rhodochrosite (MnCO3) (R-3c): calculated and measured properties

Volume: calculated: vdW-DF2 10.91 Å³/atom; LDA 9.48 Å³/atom; HSE 10.37 Å³/atom; vdW-DF3-opt2 10.13 Å³/atom; PBE+U 10.74 Å³/atom; r2SCAN+rVV10 10.11 Å³/atom; SevenNet-l3i5 (machine-learned potential) 10.77 Å³/atom; rVV10 10.37 Å³/atom; GGA-PBEsol 10 Å³/atom; PBEsol, at 300 K with vibrations, on the crystal relaxed again in that 10.14 Å³/atom; rev-vdW-DF2 10.2 Å³/atom; r²SCAN 10.21 Å³/atom; BLYP 10.9 Å³/atom; GGA-PBE 10.51 Å³/atom | lab: 10.29 Å³/atom (295 K, diffraction); 10.32 Å³/atom (diffraction); 10.28 Å³/atom (diffraction)
C11: calculated: LDA 234 GPa; BEEF-vdW 181 GPa; PBE0 212 GPa; rev-vdW-DF2 206 GPa; r²SCAN 215 GPa; r2SCAN0 230 GPa; vdW-DF-cx 207 GPa; RPBE 163 GPa; GGA-PBE 184 GPa; LAK 217 GPa; vdW-DF2 183 GPa; HSE 211 GPa; optB86b-vdW 208 GPa; GGA-PBEsol 210 GPa | lab: 224 GPa (Brillouin scattering)
Highest zone-center phonon (calculated without LO-TO splitting): calculated: r2SCAN+U 1425 cm⁻¹; PBEsol+U 1412 cm⁻¹; GGA-PBEsol 1411 cm⁻¹; GGA-PBE 1366 cm⁻¹; MACE-MPA-0 (machine-learned potential) 1335 cm⁻¹ | lab: 1414 cm⁻¹ (single crystal, Raman); 1419 cm⁻¹ (rhodochrosite (calcite type), 300 K, Raman spectroscopy)
Bulk modulus: calculated: vdW-DF2, Reuss's bound, as under hydrostatic pressure 90.6 GPa; r2SCAN, Reuss's bound, as under hydrostatic pressure 105 GPa; LAK, Reuss's bound, as under hydrostatic pressure 108 GPa; GGA-PBE 93.9 GPa; PBE0 108 GPa; revTPSS, Reuss's bound, as under hydrostatic pressure 96.3 GPa; r2SCAN+U, Reuss's bound, as under hydrostatic pressure 105 GPa; PBE0, Reuss's bound, as under hydrostatic pressure 103 GPa; GGA-PBEsol 108 GPa; r²SCAN 110 GPa; SCAN, Reuss's bound, as under hydrostatic pressure 110 GPa; HSE 107 GPa; AM05 101 GPa; optB86b-vdW 106 GPa | lab: 114 GPa (rhodochrosite); 108 GPa (compression equation of state); 107 GPa
Static dielectric constant: calculated: PBEsol+U 9.53 | lab: 6.77 (rhodochrosite, natural mineral); 6.8 (rhodochrosite)